According to r2SCAN+D3(BJ)-ATM, chalcopyrite silver gallium diselenide has a theoretical max. energy gap near E_F of 0.879 eV and a theoretical highest occupied to lowest unoccupied eigenvalue gap of 0.879 eV. Experimentally, AgGaSe2 (I-42d) has a band gap of 1.8 eV.
At the r2SCAN+rVV10 level, an iron-for-silicon substitution in akimotoite (magnesium metasilicate) [R-3, No. 148] (1 out of 14) shows a theoretical max. energy gap near E_F of 2.636 eV and a theoretical highest occupied to lowest unoccupied eigenvalue gap of 0.000 eV. Experiment gives undoped MgSiO3 (enstatite, Pbca) a band gap of 8.8 eV (300 K, normal-incidence specular reflectance).
At the DD-r2SCANH level, orthorhombic Mg2SiO4 (dimagnesium silicate) [Cmc2_1, No. 36] shows a theoretical max. energy gap near E_F of 8.794 eV and a theoretical highest occupied to lowest unoccupied eigenvalue gap of 8.794 eV. Experiment gives Mg2SiO4 (Pnma) an optical gap of 8.4 eV (optical absorption and reflectivity).
At the DD-PBE0 level, orthorhombic In5AlP4Sb2 [Pmm2, No. 25] shows a theoretical max. energy gap near E_F of 0.524 eV and a theoretical highest occupied to lowest unoccupied eigenvalue gap of 0.524 eV.
At the HSE level, a gadolinium-for-titanium substitution in rhombohedral barium titanium oxide (1 out of 7) shows a theoretical max. energy gap near E_F of 3.761 eV, a theoretical highest occupied to lowest unoccupied eigenvalue gap of 0.000 eV, a net spin magnetization integrated over the cell of 6 μ_B and a largest on-site spin moment of 6.831 μ_B. Measurements on undoped BaTiO3 (perovskite, P4mm) find a band gap of 3.22 eV.
According to HISS, the neutral iron self-interstitial in monoclinic YFe2O4 [C2/m, No. 12] (28-atom simulation cell) has a theoretical max. energy gap near E_F of 1.794 eV, a theoretical highest occupied to lowest unoccupied eigenvalue gap of 1.794 eV, a net spin magnetization integrated over the cell of 4 μ_B and a largest on-site spin moment of 4.087 μ_B.
At the r2SCAN+rVV10 level, a gallium-for-aluminum substitution in tetragonal AgCuAl2S4 [I-42m, No. 121] (1 out of 8) shows a theoretical max. energy gap near E_F of 1.577 eV and a theoretical highest occupied to lowest unoccupied eigenvalue gap of 1.577 eV.
At the MN15 level, neutral antisite selenium on the sulfur sublattice (site 1 of 4) in trigonal Hf2PtS4Se2 [P3m1, No. 156] (36-atom simulation cell) shows a theoretical max. energy gap near E_F of 2.442 eV and a theoretical highest occupied to lowest unoccupied eigenvalue gap of 2.442 eV.
According to HSE, a neutral Co vacancy in a sheet of CoCl3 (32-atom cell) has a theoretical max. energy gap near E_F of 1.767 eV, a net spin magnetization integrated over the cell of 3 μ_B and a largest on-site spin moment of 0.302 μ_B.
According to HSE, an indium-for-mercury substitution (site 2 of 2) in orthorhombic CuHgSeBr [Pmma, No. 51] (1 out of 8) has a theoretical max. energy gap near E_F of 1.137 eV and a theoretical highest occupied to lowest unoccupied eigenvalue gap of 0.000 eV.
According to r²SCAN, a neutral Si-on-Ge antisite (site 1 of 2) in GeSi5 [R3] (48-atom cell) has a theoretical max. energy gap near E_F of 0.593 eV and a theoretical highest occupied to lowest unoccupied eigenvalue gap of 0.593 eV.
At the DFT-LDA level, neutral antisite sulfur on the selenium sublattice (site 2 of 2) in orthorhombic Zn8S4Se3Te [Pmm2, No. 25] (32-atom simulation cell) shows a theoretical max. energy gap near E_F of 0.698 eV and a theoretical highest occupied to lowest unoccupied eigenvalue gap of 0.698 eV.
According to HSE, a neutral copper interstitial defect in monoclinic Ag5Hg4P8Cl5 [C2/m, No. 12] (44-atom simulation cell) has a theoretical max. energy gap near E_F of 1.494 eV and a theoretical highest occupied to lowest unoccupied eigenvalue gap of 0.000 eV.
At the DD-r2SCANH level, Ta2O5 [Cmmm] shows a theoretical max. energy gap near E_F of 4.343 eV and a theoretical highest occupied to lowest unoccupied eigenvalue gap of 4.343 eV. As measured, Ta2O5 (phase not stated) has a band gap of 4.0 eV (n-type).
At the GGA-PBEsol level, a neutral N vacancy (3-fold site) in NaHCN2 [Pbcm] (40-atom cell) (remark: doubtful: the cell isn't fully relaxed) shows a theoretical max. energy gap near E_F of 2.477 eV and a theoretical highest occupied to lowest unoccupied eigenvalue gap of 0.911 eV.
According to HSE, a tellurium-for-selenium substitution (site 1 of 2) in a sheet of Sb2Se3 (antimony(III) selenide) (1 out of 18) has a theoretical max. energy gap near E_F of 1.667 eV and a theoretical highest occupied to lowest unoccupied eigenvalue gap of 1.667 eV.